Calculated properties

At the r2SCAN level, monoclinic YTa(AsO₄)₂(SeO₄) (Cc) shows a volume of 16.9 Å³/atom.

At the r2SCAN+rVV10 level, römerite (Fe₃(SO₄)₄·14H₂O) shows a volume of 8.9 Å³/atom. In the lab, Fe3(SO4)4·14H2O (P-1) shows a volume of 9.45 Å³/atom (diffraction).

At the r2SCAN level, tetragonal AuIn₃ (P4₂/n) shows a volume of 23.5 Å³/atom.

At the r2SCAN level, ThNi3Si2 (Imma) shows a volume of 14.5 Å³/atom.

According to PBE0, tetragonal Ba₁₆Hf₇MoO₃₂ (P4/mmm) has a volume of 16.6 Å³/atom.

According to B3LYP, Mg26CdSe27 (Fm-3m) has a volume of 21.2 Å³/atom.

According to r2SCANh, orthorhombic BaCa₂₃Sn₄O₃₂ (Cmmm) has a volume of 14.6 Å³/atom.

According to r2SCAN, PrFeGe3 (I4mm) has a volume of 18.9 Å³/atom.

At the r2SCAN+rVV10 level, triclinic Mg₈Hg₁₆CSe₁₆S₈ (P1) (spin-restricted) shows a volume of 26.0 Å³/atom.

According to r2SCAN+U, Ba2MnTiO6 (R-3m) has a volume of 13.0 Å³/atom.

According to r2SCAN+rVV10, GeTe3 (Pmm2) has a volume of 30.2 Å³/atom.

At the r2SCAN+rVV10 level, orthorhombic K₂PtSe₂ (Immm) shows a volume of 26.4 Å³/atom.

At the r2SCAN+rVV10 level, monoclinic AsSe₂ (C2/m) shows a volume of 24.9 Å³/atom.

According to r2SCAN, triclinic Cd₁₅Be₈TaO₂₄ (P1) has a volume of 12.2 Å³/atom.

At the r2SCAN level, V2InC (P63/mmc) shows a volume of 13.2 Å³/atom.

At the r2SCAN+rVV10 level, NdRhIn2 (Cmcm) shows a volume of 22.2 Å³/atom.

At the r2SCAN level, hexagonal W₂Fe₃Si (P6₃/mmc) shows a volume of 12.6 Å³/atom.

At the r2SCAN level, triclinic AuHf₈Zr₇O₃₂ (P1) shows a volume of 11.3 Å³/atom.

At the r2SCAN+rVV10 level, Pt2CdSb (Fm-3m) shows a volume of 18.0 Å³/atom.

According to r2SCANh, triclinic Be₈Cd₈Ge₁₆SbP₃₁ (P1) has a volume of 20.0 Å³/atom.

According to r2SCAN, tetragonal Fe₅SiB₂ (I4/mcm) has a volume of 9.9 Å³/atom.

At the r2SCAN level, hexagonal Sc₃PdAl₃Ge₂ (P6̄2m) shows a volume of 17.5 Å³/atom.

At the r2SCAN+rVV10 level, cubic mercury polonide (HgPo) (Fm3̄m) shows a volume of 29.9 Å³/atom. Measurements on HgPo (Fm-3m) find a volume of 30.52 Å³/atom (diffraction).

According to r2SCAN, monoclinic CuMg₁₇Zn₉O₂₇ (Cm) has a volume of 9.4 Å³/atom.